compound & space group & case & theory & calculated bandgap [eV] & expt. \\
\hline
Ba$_{2}$TiPdO$_{6}$ & Fm$\bar{3}$m & - & GGA-PBEsol & 0.61 & - \\
TiRuNiAl & P4mm & with the lattice vectors of TiRuRhAl & GGA-PBEsol & 0.00 & - \\
beta-Sn & I4$_{1}$/amd & ε_[001] = +0.5%, uniaxial & HSE & 0.00 & unstrained Sn (I41/amd): band gap = 0 eV (a metal, no gap) \\
tetragonal ZnP$_{2}$ & - & (001)-plane biaxial strain: +3%, cell clamped out of plane & HSE & 2.20 & unstrained ZnP2 (P41212): band gap = 2.22 eV (4.2 K, indirect absorption edge) \\